Calculated properties

compound & space group & case & method & volume [A^3/atom] & measured \\
\hline
monoclinic As3PS6 & P2_1 & - & r²SCAN+D3(BJ) & 23 & - \\
tetragonal P2PbZn & I-42d & - & PBE0 & 24 & - \\
molybdenum & - & +1.5% uniaxial strain parallel to [001] & PET-MAD-S 1.6 (machine-learned potential) & 16 & unstrained Mo (Im-3m): volume = 15.59 Å³/atom (diffraction) \\
orthorhombic F7KY2 & Cmmm & - & LDA & 16 & - \\
Pd2In3 & P-3m1 & +2% uniaxial strain along [11-20] & PBEsol & 20 & - \\
wurtzite beryllium telluride & - & +1.2% biaxial strain parallel to (0001) & GFN1-xTB (tight binding) & 22 & - \\
hexagonal SeTe2 & P6_3mc & at a pressure of 1.5 GPa & CHGNet 0.3.0+D3(BJ) (machine-learned potential) & 26 & - \\
cubic Ba6HfO8 & Fm-3m & - & PBEsol & 20 & - \\
Cs3RbAuI2Cl & Pm & - & SevenNet-l3i5+D3(BJ) (machine-learned potential) & 48 & - \\
tetragonal GeO8SiZr2 & I-4m2 & -1% biaxial strain parallel to (110) & SevenNet-l3i5 (machine-learned potential) & 12 & - \\
PbO2 & Fm-3m & - & PBEsol & 13 & PbO2 (P42/mnm): volume = 13.88 Å³/atom (diffraction) \\
trigonal ordered Ge0.25Si0.75 & P3m1 & +2.4% biaxial strain parallel to (0001) & WC & 22 & - \\
tetragonal diplatinum silicide & I4/mmm & - & r²SCAN+rVV10 & 15 & volume = 15.49 Å³/atom (diffraction) \\
RbGaGeBr2Cl4 & C2 & - & MACE-MPA-0 (machine-learned potential) & 34 & - \\
Ag & R-3m & - & optPBE-vdW & 18 & Ag (Fm-3m): volume = 16.87 Å³/atom (diffraction) \\
trigonal Ca2Mg6N6Sr & P-31m & - & PBEsol & 13 & - \\